A neutral Pd-on-Sb antisite in Pd2SbTe3 (P-3) (36-atom cell) was studied in DFT (r2SCAN), where its mean outward shift of the defect site's first shell of neighbours equals -0.066 Å and its largest shift of a host atom equals 0.191 Å.

Neutral nitrogen on the arsenic site in monoclinic B3NPAs (Cm) (calculated in a cell of 24 atoms) was studied in r2SCAN+rVV10, where its density of states within about 0.4 eV of the Fermi level equals 0.069 states/eV per atom.

Within DFT (r2SCAN), trigonal Ru2SrO6 (P-31m) is found to have a lattice constant a of 5.258 Å and a lattice constant c of 5.107 Å. When it is measured, a = 5.204, c = 5.234 Å (295 K, X-ray powder diffraction).

Within MS-PBEl, tetragonal CuCoHf2 (P4/mmm) (remark: doubtful: the cells may be in different spin or electronic states, so their differences needn't come from the stated change) is found to have a density of states within about 0.4 eV of the Fermi level of 0.735 states/eV per atom.

Within SevenNet-l3i5 (machine-learned potential), the (100) surface of BaMnRuP2 (I-4m2) (5.8 Å film) is found to have a surface energy of 0.96 J/m².

Within HISS, a sheet of HfTa2TiSe8 (remark: doubtful: the cell's symmetry or starting geometry may have kept it from a lower structure) is found to have a work function of 5.17 eV.

Ir6Te15Se (P1) (middle pair) was studied in rMS-RPBEl (remark: doubtful: it includes the strain energy of another functional's geometry), where its interaction energy of the pair (negative for attraction) equals -0.344 eV.

The (010) facet of orthorhombic Ti2ScN2 (Immm) (d_slab = 8.2 Å) was studied in DFT (r2SCAN), where its mean distance to the nearest neighbour equals 2.064 Å, its distance between the film's outermost nuclei equals 6.340 Å and its shortest distance between two atoms equals 1.976 Å.

Within r2SCAN+rVV10, the (0001) facet of rhombohedral CoIr2Ti4 (R-3m) (d_slab = 13.8 Å) is found to have a density of states within about 0.2 eV of the Fermi level of 0.592 states/eV per atom, a spin polarisation near the Fermi level of 36.32 % and a largest spin moment on one atom of 1.493 μB.

A phosphorus-for-oxygen substitution in cubic ZnMg3O4 (P-43m) (site fraction 1/16) was studied in DFT (r2SCAN), where its lattice constant a equals 4.626 Å, its mean distance from the doped site to its 4 nearest neighbours equals 2.362 Å and its change in volume per atom equals 4.707 %.

A film, in (010) orientation, of Au4TiMg (thickness ≈ 9 Å, indexed as {001} in the underlying tetragonal cell) was studied in DFT (PBEsol), where its density of states within about 0.2 eV of the Fermi level equals 0.835 states/eV per atom.

Ag substituting for Cu (site 3 of 3) in VPd6Cu5 (C2/m) (1 in 15) was studied in DFT (r2SCAN), where its density of states within about 0.4 eV of the Fermi level equals 0.572 states/eV per atom.

Within LAK, a neutral strontium self-interstitial in tetragonal Hf3Sr2BaO9 (P4/mmm) (calculated in a cell of 30 atoms) is found to have a calculated widest gap near the Fermi level of 3.551 eV and a calculated gap between filled and empty levels of 0.000 eV.

Within HISS+SOC, the (110) surface of post-perovskite MgGeO3 (Cmcm) (10.8 Å film) is found to have an ionization energy of 7.95 eV.

Tl2LiAgBr2Cl2 (Pmm2) was studied in MACE-MPA-0 (machine-learned potential), where its formation energy equals -1.08 eV per atom.

Within r2SCAN+SOC, a bromine-for-tellurium substitution (site 3 of 3) in trigonal Zr5Te6 (P-3m1) (site fraction 1/18) (remark: doubtful: it includes the strain energy of another functional's geometry) is found to have a substitution energy of 0.21 eV.

Within DFT-LDA, Se substituting for Br (2-fold site) in KBr3 (R-3m) (1 in 24) is found to have a substitution energy of 1.66 eV.

A film, in (100) orientation, of V5TaC4 (~12 Å thick, indexed on the ordered crystal's axes, outermost V replaced by W) was studied in WC, where its density of states within about 0.2 eV of the Fermi level equals 0.652 states/eV per atom.

A neutral boron-site vacancy (site 1 of 2) in orthorhombic CoMnB2 (Pmc21) (supercell size: 32 atoms, reference: pure elements) was studied in DFT (PBEsol), where its formation energy equals 1.68 eV.

trigonal Cd2NaKSb2 (P-3m1) was studied in OFR2 (remark: doubtful: the gap is so narrow that the bands may be crossed or inverted), where its calculated band gap equals 0.09 eV.

The (001) surface of MgS2 (Pa-3) (12.1 Å film) was studied in DFT (r2SCAN), where its calculated smallest direct gap equals 2.900 eV.

monoclinic Bi3TeS3 (Cm) was studied in N12 (remark: doubtful: it includes the strain energy of another functional's geometry), where its energy of mixing from Bi3Te4 and Bi3S4 in the R-3m structure equals -4.595 meV/atom.

Within r2SCAN+D4, the (101) facet of α-cristobalite silica (d_slab = 8.2 Å) is found to have a surface energy of 1.27 J/m². When SiO2 (amorphous) is measured, the mean surface energy is 0.259 J/m² (296 K, surface enthalpy, dried precipitated silica gel, heat of solution calorimetry).

Within hybrid DFT (HSE06), orthorhombic Ti4N3 (Cmmm) is found to have a density of states within about 0.4 eV of the Fermi level of 0.376 states/eV per atom.